Computed values

According to PBEsol, monoclinic Bi2CeLi3 (#12) has a volume of 23 Å^3/atom. Experimentally, Bi2CeLi3 (P-3m1) has a volume of 23.63 Å³/atom (200 K, diffraction). At the r²SCAN level, a neutral Ge-on-Ti antisite (site 1 of 2) in Ti3NbGe8 (C222) (24-atom cell) shows a mean outward relaxation of the nearest neighbours around the defect of 0.079 Å and a largest host-atom relaxation distance of 0.105 Å. At the r²SCAN level, tetragonal Ru2CsAs2 (#139) shows a volume of 24 Å^3/atom. At the DD-r2SCANH level, a neutral missing F atom (V_F) (next to 3 Li and 1 Mn) in monoclinic MnLi2F5 (#15) (32-atom cell) shows a theoretical highest occupied to lowest unoccupied eigenvalue gap of 5.366 eV, a total magnetic moment per cell of 1 Bohr magnetons and a highest spin moment of any atom of 4.342 Bohr magnetons. At the HSE06 level, trigonal GaBAs2(11-20) surface (#156) (3.7 Å film) shows a γ_surf of 0.4 J/m^2. At the r²SCAN level, tetragonal Sc4AsPSb2 (#123) shows a volume of 23 Å^3/atom. At the PBEsol level, Fe2PdB2 (P4/mbm) shows a volume of 9 Å^3/atom. According to SOGGA, a neutral missing Pd atom (V_Pd) in 1T-palladium diselenide (27-atom cell) has a DOS within ~0.4 eV of EF of 0.465 states/eV per atom. At the MS2 level, a neutral Mg-on-Al antisite (Mg_Al) in hexagonal AlMg3B8 (#191) (48-atom cell, from the pure elements) (remark: doubtful: it includes the strain energy of another functional's geometry) shows a defect formation energy of -0.1 eV. At the r2SCAN+SOC level, a neutral missing N atom (V_N) (site 1 of 7) in monoclinic Mo4Zr4CN7 (#6) (32-atom cell) shows a DOS within ~0.4 eV of EF of 0.393 states/eV per atom. At the LDA level, a two-dimensional (2D) nanosheet of orthorhombic SnCdSCl2 (#63) (1 layer) shows a formation energy from the elements of -0.9 eV per atom. At the PBEsol level, Au substituting for Ag in Sc2AgAl2 (P4/mbm) (1 in 6) shows a ΔE_sub of -1.1 eV. At the PBEsol level, a neutral Mg-on-La antisite (Mg_La) in cubic InLaMgSr (#216) (32-atom cell) shows a mean outward relaxation of the nearest neighbours around the defect of -0.117 Å and a largest host-atom relaxation distance of 0.176 Å. At the HSE06 level, Si substituting for Ga (12-fold site) in LaCu4Ga6 (P-6m2) (1 in 18) shows a DOS within ~0.4 eV of EF of 0.276 states/eV per atom. At the PBEsol level, a neutral missing In atom (V_In) (site 1 of 3) in monoclinic Al3In3N4As2 (#8) (36-atom cell, from the pure elements) shows a defect formation energy of -0.8 eV. According to r²SCAN, monoclinic Zn2Ca3Si4(0 0 1) surface (#12) (16.2 Å film) has a DOS within ~0.2 eV of EF of 0.406 states/eV per atom.